| formula | symmetry | case | theory | result | experimental value |
|---|---|---|---|---|---|
| ScTaIr2 | Cmmm | - | MACE-MPA-0 (machine-learned potential) | enthalpy of formation -0.73 eV/atom | - |
| B4N3As | P3m1 | - | HSE06 | D(E) averaged from about 0.2 eV below to about 0.2 eV above E_F 0.135 states/eV per atom | - |
| ZnHgS2 | Pmn21 | - | PBEsol+D3(BJ) | enthalpy of formation -0.47 eV/atom | - |
| Na2Bi2O2SSe | P4mm | under uniaxial strain of +1.5% in the [001] direction | LDA | cell volume per atom 18.7 Å³/atom | - |
| Sr2TiSnO6 | C2/m | - | HISS | cell volume per atom 12.3 Å³/atom | - |
| TiNbRu | I4mm | - | PBEsol | computed E_g 0.00 eV | - |
| Sc2SnTe | R3m | - | HSE06 | cell volume per atom 26.1 Å³/atom | - |
| beta-Sn | I41/amd | -2.4% uniaxial strain along [100] | r2SCAN | cell volume per atom 27.4 Å³/atom | unstrained Sn (I41/amd): volume 27.06 Å³/atom (298 K, diffraction) |